Calculated properties

compound, space group, system, method, remark, result, experiment
1:2 ordered perovskite Ba3MgTa2O9, -, under 9 GPa pressure, HISS, -, calculated minimum direct band gap 5.910 eV, -
monoclinic Hf4Zn2Sn5, #10, -, SevenNet-l3i5 (machine-learned potential), -, isotropic shear modulus μ (Hill approximation) 22.14 GPa; Young's modulus (Voigt–Reuss–Hill average) 60.55 GPa; VRH Poisson's ratio 0.367; longitudinal wave speed c_L in a polycrystal 3.244 km s⁻¹; transverse sound velocity v_t of the polycrystalline aggregate 1.486 km s⁻¹; Debye temperature from elastic wave velocities 178.9 K, -
tetragonal ZrNiAuSi2, #119, at the lattice parameters of ZrNiCuSi2, SevenNet-0 (machine-learned potential), -, elastic tensor component C11 285.2 GPa; elastic tensor component C12 286.3 GPa; elastic tensor component C13 250.4 GPa; elastic tensor component C33 359.2 GPa; elastic tensor component C44 52.31 GPa, -
Sc2TiLaO6, R3, -, MACE-MPA-0 (machine-learned potential), -, elastic tensor component C44 51.35 GPa; VRH Poisson's ratio 0.334; longitudinal wave speed c_L in a polycrystal 6.415 km s⁻¹; transverse sound velocity v_t of the polycrystalline aggregate 3.200 km s⁻¹; Debye temperature from elastic wave velocities 458.7 K, -
gamma-MgH2, -, "uniaxially strained by +1.6% along [010], zero transverse strain", TM, -, directional harmonic mean hole mass ⟨1/m_h*⟩⁻¹ 1.209 m_0; elastic strain energy 0.478 meV/atom; σ_uniaxial (tensile > 0) 1.351 GPa, -
K2CuC2O6, Fdd2, -, r2SCAN+D3(BJ), -, mean atomic volume 13.7 A^3/atom, volume 14.11 Å³/atom (diffraction)
triclinic InAl2Ga2Sb5, #1, -, HSE06, -, mean atomic volume 30.2 A^3/atom, -
rhombohedral Pt2Co4Pd, #160, -, TM, -, magnetic moment 1.18 μB per atom, -
rhombohedral Mg2NiPdO6, #146, -, HSE06, -, calculated electronic band gap 2.84 eV, -
moissanite-6H (SiC), -, +1.5% shear deformation between [1-100] and [11-20], Tersoff (force field), -, elastic strain energy 1.314 meV/atom; shear component of the stress tensor 2.712 GPa, -
monoclinic C7H3IN4, #4, under 1.5 GPa pressure, r2SCAN+D3(BJ), -, lattice parameter a 4.159 angstrom; unit-cell edge length b 6.713 angstrom; c lattice constant 13.02 angstrom; crystallographic density D_x 2.501 g/cc; mean NN distance 1.261 angstrom; minimum first-shell distance around H 1.078 angstrom, "C7H3IN4 (P21): a = 4.325, b = 6.907, c = 13.398 Å (100 K, X-ray diffraction, on the paper's own axes)"
orthorhombic Ba7Y3O2, #65, -, MS-B86bl, doubtful: it includes the strain energy of another functional's geometry, ΔE_f -0.52 eV/atom, -
Ni2S3, R-3, -, HSE06, -, DOS within ~0.2 eV of E_F 0.464 states/eV per atom, -
Ga4NPAs2, P3m1, at 2 GPa, PBEsol, -, calculated electronic band gap 0.00 eV, -
orthorhombic Sc2S2Te, #71, -, HSE06, -, crystallographic density D_x 3.726 g/cc; mean NN distance 2.634 angstrom; lattice parameter a 3.908 angstrom; unit-cell edge length b 5.084 angstrom; c lattice constant 12.63 angstrom; average of the 6 shortest interatomic distances from the Sc site 2.679 angstrom, -
CdI2, -, 2D slab, r2SCAN, -, CBM effective mass 0.48 m_0, -
hexagonal Cd2Cu2PAs, #187, -, PBEsol, -, ΔE_f 0.07 eV/atom, -
tetragonal Cs2NaVClF5, #107, ferromagnetic, PBEsol, -, lattice parameter a 6.367 angstrom; c lattice constant 9.256 angstrom; crystallographic density D_x 4.162 g/cc; mean NN distance 2.264 angstrom, -
monoclinic Pt5Cu7, #8, biaxially strained by -3% in the (001) plane, r2SCAN, -, DOS within ~0.4 eV of E_F 0.553 states/eV per atom; elastic strain energy 15.19 meV/atom; mean in-plane stress (negative in compression) -6.486 GPa, -
orthorhombic GaB4P4Sb, #44, -, mBEEF, doubtful: it includes the strain energy of another functional's geometry, ΔE_f -0.14 eV/atom, -
Ti2Br5Cl, Amm2, -, rVV10, -, mean atomic volume 27.5 A^3/atom, -
tetragonal Gd2CoAl4Si2, #139, -, MACE-MPA-0 (machine-learned potential), -, elastic tensor component C44 55.87 GPa; VRH Poisson's ratio 0.235; longitudinal wave speed c_L in a polycrystal 5.723 km s⁻¹; transverse sound velocity v_t of the polycrystalline aggregate 3.368 km s⁻¹; Debye temperature from elastic wave velocities 421.6 K, -
monoclinic MoTiSe3Te, #8, at the lattice parameters of HfTiSe3Te, r2SCAN+rVV10, -, mean NN distance 2.600 angstrom; average of the 6 shortest interatomic distances from the Mo site 2.633 angstrom, -
trigonal LaAlSi2, #164, -, HISS, -, DOS within ~0.2 eV of E_F 0.247 states/eV per atom, -